Simulation summary

Hf₆CoGa₂ (P6̄2m), molybdenum at the hafnium position (13-fold site), 8.33% Mo doping / r2SCAN+SOC / density of states N(E) averaged over approximately E_F ± 0.4 eV: 0.811 states/eV per atom
WZnAl2 (I-4m2), (100) surface, 7.4 Å film / SCAN+rVV10 / density of states N(E) averaged over approximately E_F ± 0.2 eV: 0.396 states/eV per atom
NpS (Fm-3m) / DFT (PBEsol) / C44: 23.54 GPa / largest atomic spin magnetic moment: 3.268 μ_B / Poisson's ratio from the Hill-averaged bulk and shear moduli: 0.281 / longitudinal wave velocity of the polycrystalline aggregate: 4.002 km s⁻¹ / polycrystalline shear wave velocity: 2.211 km s⁻¹ / elastic Debye temperature θ_D: 270.8 K [observed: ordered moment 0.9 μB (for Np)]
Al₆P₅Sb(100) slab (C2), slab thickness = 11.8 Å / BEEF-vdW / E_vac − E_VBM: 5.57 eV
AgInSn (F-43m) / DFT (r2SCAN) / density of states N(E) averaged over approximately E_F ± 0.2 eV: 0.378 states/eV per atom / mean Fermi velocity ⟨v_F⟩: 12.06 10⁵ m/s
MgY₂Zn₂Cd₂ (C2/m) / r2SCAN+D3(BJ)-ATM / density of states N(E) averaged over approximately E_F ± 0.4 eV: 0.542 states/eV per atom / excess enthalpy over a mechanical mixture of C2/m MgY₂Zn₄ and C2/m MgY₂Cd₄: -0.731 meV per atom
hexagonal PtSn, silicon at the tin position, 1-in-24 replacement / DFT (r2SCAN) / cell length a: 4.126 Å / lattice constant c: 5.461 Å / average distance from the dopant site to its 6 nearest neighbors: 2.533 Å / relative variation of the volume per atom: -0.884 %
NiCu₂Al₂ (R3m), gallium at the aluminum position (next to 6 Al and 6 Cu), 1-in-14 replacement / r2SCAN-L (remark: doubtful: it includes the strain energy of another functional's geometry) / substitutional energy: 0.29 eV